HfSiSe [P4/nmm] by PBEsol with spin–orbit coupling => plasma energy ħω_p along a 2.8 eV, c-axis plasma frequency 1.7 eV
orthorhombic Gd2B3C2 [Cmmm] by PBEsol => plasma frequency per spin channel 2.5 eV, density of states at the Fermi level per spin 0.16 per eV per atom, EPC constant λ (each spin) 0.44, transport electron-phonon coupling constant for each spin channel 0.46
tetragonal Sc3Ru2Zn [P4/mmm] by r²SCAN => plasma energy ħω_p along a 5.7 eV, c-axis plasma frequency 5.9 eV
tetragonal YPt5Sb [P4/mmm] by r²SCAN => ħΩ_p 2.8 eV, v_F,rms 0.65 ×10⁶ m/s, sum of the spin-up and spin-down DOS at the Fermi energy 0.13 per eV per atom, λ 0.12, transport electron-phonon coupling constant 0.12, λ_tr-weighted median phonon energy 11 meV
cubic ordered W0.75Mo0.25 [Fm-3m] by PBEsol with spin–orbit coupling => ħΩ_p 6.8 eV, v_F,rms 0.82 ×10⁶ m/s, ω_log 20 meV, root-mean-square phonon energy ħω_2 weighted by electron–phonon coupling 22 meV, λ⟨ω²⟩ 130 meV², phonon energy at which the cumulative electron-phonon coupling λ(ω) reaches half its total 21 meV
orthorhombic Sc2SbSe [Pmmn] by PBEsol with spin–orbit coupling => plasma energy ħω_p along a 2.8 eV, plasma energy ħω_p in the b direction 3.7 eV, c-axis plasma frequency 3.2 eV
cubic Co3Al3Si4 [Im-3m] by r²SCAN => ħΩ_p 3.4 eV, v_F,rms 0.49 ×10⁶ m/s, sum of the spin-up and spin-down DOS at the Fermi energy 0.24 per eV per atom, λ 0.31, transport electron-phonon coupling constant 0.33, λ_tr-weighted median phonon energy 25 meV
hexagonal HfPdAs [P-62m] by r²SCAN => ħΩ_p 2.7 eV, v_F,rms 0.31 ×10⁶ m/s, ω_log 9.9 meV, root-mean-square phonon energy ħω_2 weighted by electron–phonon coupling 12 meV, λ⟨ω²⟩ 120 meV², phonon energy at which the cumulative electron-phonon coupling λ(ω) reaches half its total 9.1 meV
AlB2-type YB2 by r²SCAN => ħΩ_p 5.2 eV, v_F,rms 0.67 ×10⁶ m/s, ω_log 39 meV, root-mean-square phonon energy ħω_2 weighted by electron–phonon coupling 49 meV, λ⟨ω²⟩ 1000 meV², phonon energy at which the cumulative electron-phonon coupling λ(ω) reaches half its total 51 meV
tetragonal LaCu4P3 [P4/nmm] by r²SCAN => ħΩ_p 3.0 eV, v_F,rms 0.59 ×10⁶ m/s, sum of the spin-up and spin-down DOS at the Fermi energy 0.15 per eV per atom, λ 0.24, transport electron-phonon coupling constant 0.26, λ_tr-weighted median phonon energy 16 meV
AuSn [Pnma] by r²SCAN => ħΩ_p 7.8 eV, v_F,rms 1.12 ×10⁶ m/s, ω_log 7.1 meV, root-mean-square phonon energy ħω_2 weighted by electron–phonon coupling 9.0 meV, λ⟨ω²⟩ 62 meV², phonon energy at which the cumulative electron-phonon coupling λ(ω) reaches half its total 6.8 meV
tetragonal LaBiS [P4/nmm] by r²SCAN => plasma energy ħω_p along a 6.3 eV, c-axis plasma frequency 0.69 eV
C40 TiSi2 by r²SCAN => ħΩ_p 5.0 eV, v_F,rms 0.59 ×10⁶ m/s, sum of the spin-up and spin-down DOS at the Fermi energy 0.39 per eV per atom, λ 0.34, transport electron-phonon coupling constant 0.34, λ_tr-weighted median phonon energy 33 meV; vs experimental value: TiSi2 (Fddd): plasma energy = 4.2 eV (Drude fit to optical constants)
orthorhombic NiGe2 [Cmce] by r²SCAN => ħΩ_p 5.3 eV, v_F,rms 0.67 ×10⁶ m/s, sum of the spin-up and spin-down DOS at the Fermi energy 0.36 per eV per atom, λ 0.41, transport electron-phonon coupling constant 0.42, λ_tr-weighted median phonon energy 16 meV
tetragonal BaAl2Ge2 [I4/mmm] by r²SCAN => plasma energy ħω_p along a 2.2 eV, c-axis plasma frequency 1.9 eV
tetragonal Co8Sn [I4/mmm] by PBEsol => majority-spin plasma energy 4.2 eV, majority-spin electronic density of states N_↑(E_F) 0.22 per eV per atom, λ (majority spin) 0.10, transport e-ph coupling strength of majority-spin electrons 0.10, ħω_p (minority spin) 2.0 eV, N(E_F) for minority spin 1.01 per eV per atom
MoSi2-type Hf2Cu [I4/mmm] by PBEsol with spin–orbit coupling => ħΩ_p 3.4 eV, v_F,rms 0.42 ×10⁶ m/s, ω_log 11 meV, root-mean-square phonon energy ħω_2 weighted by electron–phonon coupling 13 meV, λ⟨ω²⟩ 52 meV², phonon energy at which the cumulative electron-phonon coupling λ(ω) reaches half its total 12 meV
tetragonal LaAuAl3 [I4mm] by r²SCAN => ħΩ_p 4.2 eV, v_F,rms 0.76 ×10⁶ m/s, ω_log 16 meV, root-mean-square phonon energy ħω_2 weighted by electron–phonon coupling 22 meV, λ⟨ω²⟩ 110 meV², phonon energy at which the cumulative electron-phonon coupling λ(ω) reaches half its total 14 meV
rhombohedral SrCu2Ga [R-3m] by r²SCAN => ħΩ_p 5.8 eV, v_F,rms 0.75 ×10⁶ m/s, sum of the spin-up and spin-down DOS at the Fermi energy 0.48 per eV per atom, λ 0.45, transport electron-phonon coupling constant 0.47, λ_tr-weighted median phonon energy 9.1 meV
tetragonal ScSn2 [I41/amd] by r²SCAN => ħΩ_p 4.3 eV, v_F,rms 0.56 ×10⁶ m/s, sum of the spin-up and spin-down DOS at the Fermi energy 0.53 per eV per atom, λ 0.52, transport electron-phonon coupling constant 0.51, λ_tr-weighted median phonon energy 14 meV
YMg2Pd5 [I4/mmm] by r²SCAN => plasma energy ħω_p along a 4.3 eV, c-axis plasma frequency 4.9 eV
half-Heusler MgNiSb by r²SCAN => ħΩ_p 5.9 eV, v_F,rms 0.72 ×10⁶ m/s, ω_log 18 meV, root-mean-square phonon energy ħω_2 weighted by electron–phonon coupling 20 meV, λ⟨ω²⟩ 110 meV², phonon energy at which the cumulative electron-phonon coupling λ(ω) reaches half its total 19 meV
orthorhombic LaSn2 [Cmmm] by PBEsol with spin–orbit coupling => ħΩ_p 4.1 eV, v_F,rms 0.57 ×10⁶ m/s, sum of the spin-up and spin-down DOS at the Fermi energy 0.55 per eV per atom, λ 0.53, transport electron-phonon coupling constant 0.55, λ_tr-weighted median phonon energy 8.9 meV
tetragonal ZrPd2Si2 [I4/mmm] by r²SCAN => plasma energy ħω_p along a 4.8 eV, c-axis plasma frequency 6.7 eV
orthorhombic PrNiGe2 [Cmcm] by r²SCAN => ħΩ_p 4.5 eV, v_F,rms 0.59 ×10⁶ m/s, sum of the spin-up and spin-down DOS at the Fermi energy 0.42 per eV per atom, λ 0.40, transport electron-phonon coupling constant 0.41, λ_tr-weighted median phonon energy 15 meV
Hf4BiAsP2 [P-6m2] by PBEsol with spin–orbit coupling => ħΩ_p 2.1 eV, v_F,rms 0.38 ×10⁶ m/s, sum of the spin-up and spin-down DOS at the Fermi energy 0.23 per eV per atom, λ 0.16, transport electron-phonon coupling constant 0.17, λ_tr-weighted median phonon energy 14 meV
cubic CoNi3Si8 [Pm-3m] by r²SCAN => ħΩ_p 4.8 eV, v_F,rms 0.91 ×10⁶ m/s, sum of the spin-up and spin-down DOS at the Fermi energy 0.13 per eV per atom, λ 0.16, transport electron-phonon coupling constant 0.17, λ_tr-weighted median phonon energy 31 meV
Ca3AuIn3Ge2 [P-62m] by r²SCAN => plasma energy ħω_p along a 2.9 eV, c-axis plasma frequency 3.0 eV
hexagonal Ir [P63/mmc] by r²SCAN => ħΩ_p 8.9 eV, v_F,rms 0.67 ×10⁶ m/s, sum of the spin-up and spin-down DOS at the Fermi energy 0.95 per eV per atom, λ 0.49, transport electron-phonon coupling constant 0.55, λ_tr-weighted median phonon energy 17 meV; vs experimental value: Ir (Fm-3m): electron–phonon coupling constant = 0.34 (by McMillan's formula, inverted McMillan formula from Tc and the Debye temperature)
β-Nb2C [P-31m] by r²SCAN => plasma energy ħω_p along a 3.0 eV, c-axis plasma frequency 3.5 eV
NaPt3B [P6/mmm] by r²SCAN => plasma energy ħω_p along a 5.2 eV, c-axis plasma frequency 5.9 eV
hexagonal Ca2ZrIr3 [P63/mmc] by r²SCAN => plasma energy ħω_p along a 3.7 eV, c-axis plasma frequency 3.9 eV